According to rev-vdW-DF2, hexagonal Hf2CSb(11-20) surface (P63/mmc) (5.1 Å film) (remark: doubtful: it includes the strain energy of another functional's geometry) has a surface energy of 2.00 J m⁻².

At the DFT (PBEsol) level, tetragonal Ca2BiF (P4/nmm) shows a volume per atom of 23.6 Å³/atom.

At the PBE0 level, monoclinic InAl3BP5 (Cm) shows a computed band gap of 1.76 eV.

At the HSE06 hybrid DFT level, the (010) surface of CsNa2H3 (Immm) (9.5 Å film) shows a surface energy of 0.20 J m⁻².

At the r2SCAN meta-GGA level, substitutional Li on the Pd site (13-fold site) in tetragonal Pd3Ge (I4/mcm) (1 in 24) shows a lattice parameter a of 5.423 Å, a lattice constant c of 8.062 Å, an avg. dopant–NN distance (13 neighbors) of 2.781 Å and a volume change per atom of -0.433 %.

At the HSE06 hybrid DFT level, orthorhombic Ta2MoN3 (Pmc21) shows a DOS near EF (about ±0.4 eV) of 0.334 states/eV per atom.

At the r2SCAN meta-GGA level, substitutional vanadium on the Zr site in tetragonal Zr2Ag3 (I4/mmm) (1 in 10) shows a DOS near EF (about ±0.4 eV) of 0.498 states/eV per atom, a degree of spin polarisation around EF of 11.06 %, a total magnetization of the cell of 1.587 μB and a maximum local spin moment of 2.406 μB.

At the MACE-MPA-0 (machine-learned potential) level, SrCa5HfO8 (Immm) shows a B0 of 100 GPa.

According to PBEsol+DMFT, Sr substituting for Y in cubic Laves phase YCo2 (Fd-3m) (6.25% Sr) has a largest paramagnetic-state d-shell local moment at long times of 0.371 μB and a largest unscreened (instantaneous) d-shell local moment of 1.491 μB.

According to DFT (PBEsol), the (010) surface of NaLiZnSe2 (C2/m) (8.1 Å film) has a surface energy of 0.48 J m⁻².

According to HSE06 hybrid DFT, substitutional Nb on the Ta site in CrB-type TaB (1 in 14) has a DOS near EF (about ±0.4 eV) of 0.177 states/eV per atom.

According to PBEsol+SOC, tetragonal Co3GaAl2 (P4/mmm) has a DOS near EF (about ±0.2 eV) of 0.561 states/eV per atom.

According to HSE06 hybrid DFT, Br substituting for Cl in Rb2PdF2Cl2 (Cmmm) (1 in 8) has a computed maximum bandgap in the neighbourhood of the Fermi energy of 3.367 eV and a computed HOMO-LUMO energy gap ΔEHL of 3.367 eV.

At the r2SCAN meta-GGA level, substitutional S on the As site (site 2 of 3) in trigonal Al4PAs3 (P3m1) (1 in 12) shows a lattice parameter a of 3.972 Å, a lattice constant c of 12.97 Å, an avg. dopant–NN distance (4 neighbors) of 2.453 Å and a volume change per atom of -0.639 %.

At the HSE06 hybrid DFT level, orthorhombic CsRb4I5(100) surface (Immm) (7.8 Å film) shows an electron affinity of 1.61 eV.

According to MS1, In substituting for Tl in Tl2TeCl2Br4 (C2/m) (1 in 8) has a computed maximum bandgap in the neighbourhood of the Fermi energy of 2.300 eV and a computed HOMO-LUMO energy gap ΔEHL of 2.300 eV.

According to MS-PBEl, monoclinic SrMg5Sn2O (Cm) (remark: doubtful: it includes the strain energy of another functional's geometry) has a mixing energy relative to Sr6Sn2O and Mg6Sn2O in the P-3m1 structure of 54.72 meV atom⁻¹.

According to r2SCAN meta-GGA, cubic MgPdAuZn(110) surface (F-43m) (13.3 Å film) has a work function Φ of 4.36 eV.

According to vdW-DF3-opt2, rhombohedral K3Ag3SbAs (R3m) has a volume per atom of 28.7 Å³/atom.

At the DFT (PBEsol) level, tetragonal WFe2Al(110) surface (P4/mmm) (12.1 Å film) shows a surface energy of 2.76 J m⁻².

At the DFT-LDA level, monoclinic PbSnO3(100) surface (C2/m) (18.8 Å film) (remark: doubtful: it includes the strain energy of another functional's geometry) shows a surface energy of 0.46 J m⁻².

At the HSE06 hybrid DFT level, Sb substituting for As (9-fold site) in SrRh6As4 (P-6m2) (1 in 12) shows a DOS near EF (about ±0.4 eV) of 0.358 states/eV per atom.

According to HSE06 hybrid DFT, tetragonal FeRh5Ga4(101) surface (P4/mmm) (11.7 Å film) has a net magnetic moment μ of 0.41 Bohr magnetons per atom.

According to PET-MAD-S 1.6 (machine-learned potential), monoclinic SrCa2Cu9(100) surface (C2/m) (4.2 Å film) has a surface energy of 1.06 J m⁻².

At the HSE06 hybrid DFT level, substitutional Zr on the Ti site (8-fold site) in hexagonal Ti5Si3O (P63/mcm) (5% Zr) shows a DOS near EF (about ±0.4 eV) of 0.370 states/eV per atom.

At the r2SCAN meta-GGA level, a neutral Hf-on-Ta antisite (site 2 of 3) in HfTa5C6 (P-3m1) (48-atom cell) shows a DOS near EF (about ±0.4 eV) of 0.288 states/eV per atom.

According to SCAN+rVV10, a neutral V-on-Nb antisite (site 1 of 2) in Nb2WVS8 (Pmm2) (24-atom cell) has a DOS near EF (about ±0.4 eV) of 0.352 states/eV per atom, a degree of spin polarisation around EF of -10.40 %, a total magnetization of the cell of 3.948 μB and a maximum local spin moment of 1.416 μB.

At the HISS level, tetragonal TiRh2Al(100) surface (I4/mmm) (4.1 Å film) shows a work function Φ of 4.40 eV.

According to DFT-LDA, substitutional Sb on the Te site (site 2 of 3) in tetragonal Mg3Cd2ZnTe6 (P-4m2) (1 in 24) (remark: doubtful: it includes the strain energy of another functional's geometry) has a ΔE_sub of 1.91 eV.

At the HSE06 hybrid DFT level, tetragonal YAu2Ga2(100) surface (I4/mmm) (7.9 Å film) shows a computed band gap of 0.00 eV.

Experimentally, undoped Zn2PN3 (Cmc21) has a band gap of 3.8 eV (powder, 295 K, diffuse reflectance). At the r2SCANh level, substitutional Sb on the P site in wurtzite-derived Zn2PN3 (25% Sb) shows a computed maximum bandgap in the neighbourhood of the Fermi energy of 3.041 eV and a computed HOMO-LUMO energy gap ΔEHL of 3.041 eV.

At the HSE06 hybrid DFT level, orthorhombic CdVO3(100) surface (Pnma) (21.4 Å film) shows a computed band gap of 2.49 eV.